Simulation summary

crystal & symmetry & case & functional & remark & calculated lowest direct bandgap [eV] & expt. \\
\hline
ordered KTa$_{0.5}$Nb$_{0.5}$O$_{3}$ & R3m, No. 160 & (0001) plane strained biaxially by -0.75% & LDA & doubtful & 2.083 & - \\
InGa3S4 & P3m1 & - & HSE06@PBE & - & 2.214 & - \\
β-TaNO & P21/c & +1.5% uniaxial strain along [100] & HSE06@PBE & - & 3.595 & unstrained TaNO (P21/c): smallest direct gap 2.67 eV (powder, optical) \\
α-cristobalite SiO$_{2}$ & - & - & PW91 & - & 5.587 & SiO2 (P42/mnm): optical gap 8.75 eV (single crystal, 290 K, optical absorption threshold) \\
HfOS & P213 & - & r²SCAN & - & 4.000 & - \\
La$_{2}$PbSnO$_{6}$ & R$\bar{3}$, No. 148 & constrained to the La$_{2}$PbTiO$_{6}$ lattice & r²SCAN0 & - & 4.483 & - \\
MgSbF$_{5}$ & P2$_{1}$/c, No. 14 & (010) biaxial strain, ε$_{∥}$ = +1.6%, ε$_{⊥}$ = 0 & HSE06@PBE & - & 5.644 & - \\
ScYAl2O6 & P-3m1 & -3% biaxial strain in the (0001) plane, other dimensions held & GGA-PBEsol & - & 4.432 & - \\